Calculated properties

orthorhombic ZnPbP2 (Aem2, orthorhombic) by PET-OMat-S (machine-learned potential) => lowest Γ-point phonon frequency excluding acoustic modes (imaginary reported as negative) 42.38 cm⁻¹
tetragonal TaCo6Cu (P4/mmm, tetragonal), ε_[001] = +2%, uniaxial by DFT (PBEsol) => calculated VBM–CBM gap 0.00 eV
Pd6PbSb (P4/mmm) by TPSS => near-Fermi-level density of states (DOS, window half-width ≈ 0.2 eV) 0.480 states/eV per atom
tetragonal CuZnHgBS4 (I-4, tetragonal) by PET-OMAD-S (machine-learned potential) (remark: without LO-TO splitting) => highest Γ-point phonon frequency 639 cm⁻¹
hexagonal TiPdNiAl (P-6m2, hexagonal), biaxial ε∥ = -2%, (10-10) plane by vdW-DF2 (remark: doubtful: the differences between the cells may be largely numerical noise or rounding) => near-Fermi-level density of states (DOS, window half-width ≈ 0.2 eV) 0.770 states/eV per atom
cubic Mo3Fe (Pm-3n, cubic), lattice fixed to that of V3Fe by HISS => calculated VBM–CBM gap 0.00 eV
tetragonal CuInBr4 (I-4, tetragonal) by DFT (PBEsol) (remark: doubtful) => orientationally averaged electronic relative permittivity εr,∞ 4.435, orientationally averaged refractive index in the long-wavelength limit 2.106
tetragonal O (P4_2/mnm, tetragonal), under 8 GPa pressure by SOGGA => 589 nm reflectivity 4.111 %, 589 nm refractive index 1.509, optical constant k at λ = 589 nm 0.006, 193 nm refractive index 1.913, optical constant k at λ = 193 nm 0.569 [experiment: O2 (solid) at ambient pressure: refractive index 1.25 (4 K)]
monoclinic ordered Rb1.5K0.5CuAs (Pm, monoclinic), lattice fixed to that of Rb3KCu2P2 by hybrid DFT (HSE06) (remark: doubtful) => direction-averaged hole mass mh (harmonic mean) 1.931 m_e
rhombohedral Ta3Sc2S6 (R32, rhombohedral) by hybrid DFT (HSE06) => calculated VBM–CBM gap 0.00 eV
monoclinic PtAuSe2 (P2/m, monoclinic) by MACE-MPA-0 (machine-learned potential) => G_Hill 14.14 GPa, E_Hill 39.56 GPa, VRH Poisson's ratio 0.399, isotropic aggregate VP 2.929 km s⁻¹, vt (polycrystal) 1.202 km s⁻¹, θD from elastic constants 141.8 K
FeB-type MnB (Pnma), -0.75% biaxial strain in the (010) plane by SCAN => net magnetic moment μ 1.03 Bohr magnetons per atom [experiment: unstrained MnB (Pnma): saturation moment per atom 0.9153 μB (polycrystal, 96.2% dense, 5 K, SQUID magnetometry)]
rhombohedral Y3Ni3Cd2N2 (R-3m, rhombohedral) by PET-OMat-S (machine-learned potential) (remark: without LO-TO splitting) => highest Γ-point phonon frequency 527 cm⁻¹
TiNiSi-type TiPtGe by DFT (r2SCAN) => volume per atom 15.6 Å^3/atom
CoNiCu4Al4 (Cm), -0.5% uniaxial strain along [001] by PET-OMat-S (machine-learned potential) => volume per atom 13.2 Å^3/atom
tetragonal MgAg2SnS4 (I-42m, tetragonal) by MS1 => direction-averaged hole mass mh (harmonic mean) 0.477 m_e
orthorhombic Tl2YBiS4 (Imma, orthorhombic) by DFT (PBEsol) => volume per atom 24.9 Å^3/atom
cubic CsNa2As (Fm-3m, cubic) by HSEsol => calculated VBM–CBM gap 1.27 eV
Y2FeC2 (C2/m), spins alternating (100) planes by DFT (PBEsol) => net magnetic moment μ 0.00 Bohr magnetons per atom
tetragonal URuGa5 (P4/mmm, tetragonal), [110]–[001] shear strain: +2.4% by v2-sregTM (remark: not the ground state) => calculated VBM–CBM gap 0.00 eV
rhombohedral CaCu2Ga (R-3m, rhombohedral), lattice fixed to that of CaCu2Al by OFR2 => near-Fermi-level density of states (DOS, window half-width ≈ 0.2 eV) 0.410 states/eV per atom, mean carrier speed at the Fermi energy 7.392 10⁵ m/s
orthorhombic Rb2Li2ZrTe4 (C222, orthorhombic) by DFT (LDA) => calculated VBM–CBM gap 1.44 eV
monoclinic Mg3CdZn2S6 (Cm, monoclinic) by DSH => calculated minimum direct energy gap 4.223 eV
rhombohedral Fe3Sn2 (R-3m, rhombohedral), biaxial ε∥ = +3%, (0001) plane by MACE-MPA-0 (machine-learned potential) => ΔE vs. the undeformed cell 14.30 meV atom⁻¹, average in-plane normal stress (+ tensile, − compressive) 4.275 GPa